Within PBEsol, Ag is found to have an average volume per atom of 16.7 A^3/atom. In the lab, it shows a volume of 17.05 Å³/atom (293 K, diffraction).
Within PBE, Mg2Zn2SnSiO8 (space group Imm2) is found to have an average volume per atom of 10.9 A^3/atom.